At the r2SCAN meta-GGA level, triclinic BaSrAsF (P-1) shows a rigidity modulus of 19 GPa and a modulus of elasticity of 47 GPa.

According to r2SCAN+rVV10, ReTe3 (Im-3) has a rigidity modulus of 45 GPa and a modulus of elasticity of 116 GPa.

At the r2SCAN+rVV10 level, orthorhombic Sn3O2F2 (Pbcn) shows a rigidity modulus of 15 GPa and a modulus of elasticity of 39 GPa.

According to r2SCAN+rVV10, NaSnN (P63mc) has a rigidity modulus of 38 GPa and a modulus of elasticity of 96 GPa.

At the r2SCAN meta-GGA level, monoclinic PbCu4Au3O12 (P2) shows a rigidity modulus of 48 GPa and a modulus of elasticity of 130 GPa.

According to r2SCAN+rVV10, monoclinic RaZn3O4 (P2/c) has a rigidity modulus of 25 GPa and a modulus of elasticity of 68 GPa.

At the r2SCAN+rVV10 level, monoclinic ZnInSb2Se4S2 (P21/m) shows a rigidity modulus of 11 GPa and a modulus of elasticity of 30 GPa.

At the r2SCAN meta-GGA level, orthorhombic CuSc3O6 (Ibca) shows a rigidity modulus of 64 GPa and a modulus of elasticity of 167 GPa.

According to r2SCAN meta-GGA, trigonal Ir3ZnGa2 (P-3m1) has a rigidity modulus of 106 GPa and a modulus of elasticity of 277 GPa.

At the r2SCAN meta-GGA level, monoclinic TcCu49Ge6 (Pm) shows a rigidity modulus of 49 GPa and a modulus of elasticity of 133 GPa.

According to r2SCAN meta-GGA, orthorhombic Sr14Ni7O27 (Immm) has a rigidity modulus of 66 GPa and a modulus of elasticity of 168 GPa.

According to r2SCAN+rVV10, monoclinic K3SbO4 (P2/c) has a rigidity modulus of 24 GPa and a modulus of elasticity of 64 GPa.

At the r2SCAN+U level, tetragonal PbZn2O4 (P4122) shows a rigidity modulus of 53 GPa and a modulus of elasticity of 142 GPa.

According to r2SCAN+rVV10, tetragonal CsY18N18 (P4/mmm) has a rigidity modulus of 39 GPa and a modulus of elasticity of 97 GPa.

According to r2SCAN meta-GGA, trigonal BaIr2P2 (P3221) has a rigidity modulus of 58 GPa and a modulus of elasticity of 151 GPa.

At the r2SCAN meta-GGA level, gahnite (zinc aluminate) shows a rigidity modulus of 110 GPa and a modulus of elasticity of 280 GPa. When ZnAl2O4 (Fd-3m) is measured, the shear modulus is 95.1 GPa (gahnite, Voigt-Reuss-Hill average, Brillouin scattering) and the Young's modulus is 282 GPa (polycrystal).

According to r2SCAN meta-GGA, monoclinic Ca2PbSnSi2O10 (P21) has a rigidity modulus of 32 GPa and a modulus of elasticity of 86 GPa.

At the r2SCAN+U level, Li2Ni3O2F4 (C2/m) shows a rigidity modulus of 53 GPa and a modulus of elasticity of 133 GPa.

At the r2SCAN meta-GGA level, triclinic LiMnPd14S16 (P1) shows a rigidity modulus of 29 GPa and a modulus of elasticity of 80 GPa.

According to r2SCAN meta-GGA, orthorhombic Ba9As2Se6 (Cmcm) has a rigidity modulus of 13 GPa and a modulus of elasticity of 34 GPa.

At the r2SCAN meta-GGA level, tetragonal Ba2Nb5O9 (P4/mmm) shows a rigidity modulus of 115 GPa and a modulus of elasticity of 289 GPa.

According to r2SCAN meta-GGA, Ag3In (P63/mmc) has a rigidity modulus of 22 GPa and a modulus of elasticity of 62 GPa. Measurements on Ag3In (alloy, P63/mmc) find a Young's modulus of 82.3 GPa (303 K, nanoindentation).

At the r2SCAN meta-GGA level, trigonal GdHf16V(CN2)9N18 (P3) shows a rigidity modulus of 32 GPa and a modulus of elasticity of 91 GPa.

According to r2SCAN meta-GGA, tetragonal HfGaAlGe (I-4m2) has a rigidity modulus of 57 GPa and a modulus of elasticity of 146 GPa.

According to r2SCAN meta-GGA, hexagonal KCoO2 (P63/mmc) has a rigidity modulus of 90 GPa and a modulus of elasticity of 225 GPa.

At the r2SCAN meta-GGA level, orthorhombic TiMoN2 (Imm2) shows a rigidity modulus of 240 GPa and a modulus of elasticity of 580 GPa.

At the r2SCAN meta-GGA level, triclinic Ni7PdSi8 (P-1) shows a rigidity modulus of 87 GPa and a modulus of elasticity of 225 GPa.

According to r2SCAN meta-GGA, tetragonal Cu5Hg2BeGe2Te10 (I-42m) has a rigidity modulus of 21 GPa and a modulus of elasticity of 56 GPa.

According to r2SCAN meta-GGA, tetragonal Sc8ZrN9 (I4/mmm) has a rigidity modulus of 173 GPa and a modulus of elasticity of 411 GPa.

At the DFT (PBEsol) level, monoclinic NbSbO5 (Cc) shows a rigidity modulus of 73 GPa and a modulus of elasticity of 184 GPa.

At the r2SCAN meta-GGA level, tetragonal Li2SiN2 (I-42d) shows a rigidity modulus of 94 GPa and a modulus of elasticity of 221 GPa.

According to r2SCAN meta-GGA, hexagonal Zn3Ga4N6 (P63mc) has a rigidity modulus of 90 GPa and a modulus of elasticity of 231 GPa.